SrFeO2 (P4/mmm), no spin; WC; DOS near E<sub>F</sub> (about ±0.4 eV) 1.066 states/eV per atom; E − E<sub>FM</sub> (reference started ferromagnetic) 759.4 meV per Fe atom
sodium nickel dioxide (Cmcm, No. 63), spins alternating (001) planes; GGA-PBEsol (remark: doubtful: the average over energy may be far from the value at the Fermi level itself, and can even change the other way); DOS near E<sub>F</sub> (about ±0.4 eV) 0.340 states/eV per atom
W<sub>2</sub>MoReTe<sub>8</sub> (Pm, No. 6), +0.8% uniaxial strain along [100]; PBE+D3(BJ); DOS near E<sub>F</sub> (about ±0.4 eV) 0.366 states/eV per atom; strain energy 0.643 meV/atom; uniaxial stress σ (positive in tension) 1.143 GPa
MnFePtNi (Pmm2, No. 25), +3% biaxial strain in the (010) plane; GGA-PBE (remark: doubtful); DOS near E<sub>F</sub> (about ±0.4 eV) 0.929 states/eV per atom; largest on-site spin moment 3.567 μ_B; strain energy 9.409 meV/atom; average of the two in-plane principal stresses (tension taken as positive) 3.692 GPa
HfVO<sub>4</sub> (P2<sub>1</sub>/c, No. 14); GGA-PBEsol (remark: doubtful); DOS near E<sub>F</sub> (about ±0.4 eV) 0.422 states/eV per atom; spin polarization near the Fermi level 96.22 %
ordered Al<sub>0.5</sub>In<sub>0.5</sub>Sb (P3m1, No. 156); GGA-PBE; DOS near E<sub>F</sub> (about ±0.4 eV) 0.402 states/eV per atom
C14 SrMg<sub>2</sub>; r²SCAN; DOS near E<sub>F</sub> (about ±0.4 eV) 0.672 states/eV per atom
NbMo<sub>3</sub>N<sub>4</sub> (P-6m2, No. 187), P-6m2 order with 12% unlike pairs; GGA-PBE; DOS near E<sub>F</sub> (about ±0.4 eV) 0.457 states/eV per atom
Pd<sub>5</sub>Hg (P3m1, No. 156), -1% biaxial strain in the (11-20) plane; optB88-vdW (remark: doubtful); DOS near E<sub>F</sub> (about ±0.4 eV) 1.186 states/eV per atom
SnGeSi (Cm, No. 8); GGA-PBE; DOS near E<sub>F</sub> (about ±0.4 eV) 0.135 states/eV per atom
Pt<sub>3</sub>Fe (P4/mmm, No. 123), +3.6% biaxial strain in the (001) plane; r²SCAN; DOS near E<sub>F</sub> (about ±0.4 eV) 0.747 states/eV per atom; largest on-site spin moment 3.591 μ_B; vs lab value: unstrained Pt3Fe (Pm-3m): ordered moment 3.3 μB (for Fe, neutron diffraction)
HfCo<sub>4</sub>Al<sub>8</sub> (I4/mmm, No. 139); MS2; DOS near E<sub>F</sub> (about ±0.4 eV) 0.523 states/eV per atom